First-principles data

[HSE06 hybrid DFT] KLiIrCl6 (P-31c): size of the largest magnetic moment inside any iridium atomic sphere = 0.59 μ_B
[HSE06 hybrid DFT] Mn13Al4Sb2Si2O28 (C2/m): size of the largest magnetic moment inside any manganese atomic sphere = 4.34 μ_B
[HSE06 hybrid DFT] NaCoFeF6 (P-31c): size of the largest magnetic moment inside any iron atomic sphere = 4.13 μ_B, size of the largest magnetic moment inside any cobalt atomic sphere = 2.66 μ_B, size of the largest magnetic moment inside any fluorine atomic sphere = 0.12 μ_B
[HSE06 hybrid DFT] orthorhombic bixbyite Mn2O3: size of the largest magnetic moment inside any manganese atomic sphere = 3.40 μ_B; vs measured: ordered moment 4.2 μB (for Mn, 2 K, neutron powder diffraction)
[HSE06 hybrid DFT] KCd2MoF8 (P2/m): size of the largest magnetic moment inside any molybdenum atomic sphere = 1.75 μ_B
[HSE06 hybrid DFT] TlFeIrO6 (P312): size of the largest magnetic moment inside any iron atomic sphere = 3.99 μ_B, size of the largest magnetic moment inside any iridium atomic sphere = 1.14 μ_B, size of the largest magnetic moment inside any oxygen atomic sphere = 0.25 μ_B
[HSE06 hybrid DFT] Tl2NbBr6 (P21/c): size of the largest magnetic moment inside any niobium atomic sphere = 0.69 μ_B
[HSE06 hybrid DFT] Ni3(SeO3)3·H2O (P-1): size of the largest magnetic moment inside any nickel atomic sphere = 1.73 μ_B; vs measured: ordered moment 2 μB (triclinic selenite hydrate, for Ni, 2 K, neutron powder diffraction)